| Compound | Symmetry | Method | Remark | Formation enthalpy [eV per atom] | observed |
|---|---|---|---|---|---|
| NaInSe2 | R-3m, no. 166 | LAK | - | -1.0 | - |
| scacchite (manganese(II) chloride) | - | BLYP | it relaxed far from the starting structure | -1.2 | formation enthalpy = -115.2 kcal/mol (CdCl2 type, 298 K) |
| C15 YIr2 | - | LAK | - | -0.9 | formation enthalpy = -178.2 kJ/mol (powder, direct synthesis calorimetry at 1473 K) |
| B2 ScRh | Pm-3m, no. 221 | rev-vdW-DF2 | - | -1.0 | formation enthalpy = -189 kJ/mol, or -0.979 eV/atom |
| indium(I) bromide | Cmcm, no. 63 | revPBE+D3 | - | -0.7 | formation enthalpy = -175.3 kJ/mol (298 K) |
| cesium silver indium chloride double perovskite | - | MS2 | - | -1.5 | - |
| scheelite strontium tungstate | - | optB88-vdW | - | -2.9 | formation enthalpy = -2.832 eV/atom (298 K, Barin's thermochemical tables) |
| CsInCl3 | I4/m, no. 87 | rVV10 | - | -1.7 | - |
| tetragonal potassium superoxide | - | vdW-DF2 | - | -1.1 | formation enthalpy = -280.3 kJ/mol (298 K) |
| monoclinic boron sulfide | - | r2SCAN0 | - | -0.5 | formation enthalpy = -252.3 kJ/mol, or -0.523 eV/atom (monoclinic, 298 K) |
| Nd2Te3 | Pnma | revPBE | - | -1.5 | Nd2Te3 (phase not stated): formation enthalpy = -190 kcal/mol (298 K) |
| rock-salt rubidium iodide | - | HSE06, corrected for spin-orbit coupling | - | -1.6 | formation enthalpy = -333.9 kJ/mol (B1, 298.15 K) |
| β-Ti3Au | Pm-3n, no. 223 | r²SCAN | - | -0.4 | - |
| Mn2Al3Si3O11(OH)3 | P21/m | revPBE+D3 | D3 may have made this false | -2.3 | - |
| YbIn3 | Pm-3m, no. 221 | B3LYP | - | -0.3 | - |
| Na2SO3 | P-3 | GGA-PBEsol | - | -1.7 | formation enthalpy = -261.2 kcal/mol (291 K) |